{"formula": "AgCu2Pt", "sg": "P-6m2", "xc": "EAM (force field)", "G_VRH [GPa]": 34.93, "Young's modulus E in the Hill approximation [GPa]": 94.53, "elastic tensor component C11 [GPa]": 195.9, "elastic tensor component C12 [GPa]": 119.0, "elastic tensor component C13 [GPa]": 57.80, "elastic tensor component C33 [GPa]": 141.6}
{"formula": "orthorhombic Nb5Al3 intermetallic", "sg": "#65", "xc": "DFT (PBEsol)", "cell volume per atom [A^3/atom]": 16.7}
{"formula": "monoclinic cesium sodium zinc sulfide CsNaZnS2", "sg": "#15", "xc": "DFT (PBEsol)", "electron effective mass [m₀]": 0.25}
{"formula": "tetragonal niobium arsenide NbAs", "sg": "#109", "xc": "DFT (PBEsol)", "cell volume per atom [A^3/atom]": 17.2, "observed": "volume = 17.39 Å³/atom (diffraction)"}
{"formula": "tetragonal barium cobalt gold nitride Ba2CoAuN", "sg": "#123", "xc": "DFT (PBEsol)", "compression modulus [GPa]": 69}
{"formula": "tetragonal yttrium vanadium selenide YVSe4", "sg": "#141", "xc": "PET-OMAD-S (machine-learned potential)", "elastic tensor component C11 [GPa]": 86.42, "elastic tensor component C12 [GPa]": 21.19, "elastic tensor component C13 [GPa]": 36.09, "elastic tensor component C33 [GPa]": 96.02, "elastic tensor component C44 [GPa]": 16.26}
{"formula": "orthorhombic niobium tungsten oxide NbWO5", "sg": "#38", "xc": "DFT (PBEsol)", "ΔE_f [eV atom⁻¹]": -2.38}
{"formula": "trigonal ordered Al0.25Ga0.75P", "sg": "#156", "case": "shear strain of +1.8% between the [0001] and [1-100] directions", "xc": "hybrid DFT (HSE06)", "mean nearest-neighbour distance [angstrom]": 2.362, "distance from gallium to the closest atom in its first coordination shell [angstrom]": 2.361, "distance from Ga to its farthest first-shell neighbor [angstrom]": 2.377}
{"formula": "monoclinic HgPO2I", "sg": "#11", "xc": "rVV10", "remark": "doubtful: it relaxed to a cell whose proportions differ from the given one's by over 8%", "cell volume per atom [A^3/atom]": 21.3}
{"formula": "rhombohedral GaAl2BP4", "sg": "#160", "case": "-2.4% biaxial strain parallel to (0001)", "xc": "GFN1-xTB (tight binding)", "strain energy [meV per atom]": 12.75, "mean biaxial stress (tension positive) [GPa]": -4.564}
{"formula": "theta-Al2Cu", "xc": "vdW-DF-C09", "cell volume per atom [A^3/atom]": 14.8, "observed": "volume = 14.96 Å³/atom (diffraction)"}
{"formula": "monoclinic Pb9Te2Se", "sg": "#12", "xc": "r2SCAN+SOC", "remark": "doubtful: it includes the strain energy of another functional's geometry", "ΔE_f [eV atom⁻¹]": -0.10}